## orthorhombic HfTaN2 [#57]
r2SCAN results
density: 14.53 g/cm³
energy above competing phases: 102 meV/atom
cohesive energy: 7.51 eV/atom
states at Fermi level: 0.28 per eV per atom

## CaNi(CO3)2 [R-3]
r²SCAN+U results
free path beyond which half of the heat is carried at 300 K by the Boltzmann equation in r2SCAN+U: 25.6 nm
share of the heat-carrying phonons' scattering that is by four-phonon collisions at 300 K by the Boltzmann equation in r2SCAN+U: 10.1 %

## hexagonal ZnS
HSE06 results
lattice thermal conductivity along a at 300 K by the Boltzmann equation in HSE06: 35.46 W/(m K)
lattice thermal conductivity along b at 300 K by the Boltzmann equation in HSE06: 35.46 W/(m K)
lattice thermal conductivity along c at 300 K by the Boltzmann equation in HSE06: 36.62 W/(m K)
free path beyond which half of the heat is carried at 300 K by the Boltzmann equation in HSE06: 368.6 nm
mean lattice thermal conductivity with one isotope of each element at 300 K by the Boltzmann equation in HSE06: 39.14 W/(m K)
share of the heat-carrying phonons' scattering that is by four-phonon collisions at 300 K by the Boltzmann equation in HSE06: 19.7 %
expt.: ZnS (F-43m): thermal conductivity 27 W/(m K) (300 K); ZnS (wurtzite, P63mc): thermal conductivity 27 W/(m K) (in the basal plane)

## monoclinic ScMoO4 [#13]
r²SCAN, with HSE06's ε∞ results
highest vibration at Γ, with the longitudinal shift: 844 cm⁻¹

## monoclinic Li2Er2B2SeO10 [#14], (100)-oriented surface
r2SCAN results
remark: 4f levels left out
ionization potential: 6.49 eV

## cubic NpBi3 [#221]
r2SCAN results
density: 11.85 g/cm³
cohesive energy: 3.13 eV/atom
states at Fermi level: 0.61 per eV per atom

## tetragonal Ba5OS4 [#79], (130)-oriented surface
r²SCAN+rVV10 results
surface energy: 0.44 J/m²

## orthorhombic ZrTiCo [#62], (112)-oriented surface, no spin
r2SCAN results
work function: 3.88 eV

## anti-CdI2-type Ti2O [P-3m1]
r²SCAN+D4, with independent particles results
film's extinction coefficient k at 248 nm: 2.52
film's refractive index n at 248 nm: 1.34

## trigonal SrCa2P2 [#164]
HSE06 results
formation energy: -1.25 eV per atom

## rhombohedral ZnInAsSe [#160]
r2SCAN results
electronic permittivity by r2SCAN: 9.00

## triclinic HfTe4Cl6 [#2], (011)-oriented surface
r²SCAN+rVV10 results
surface energy: 0.19 J/m²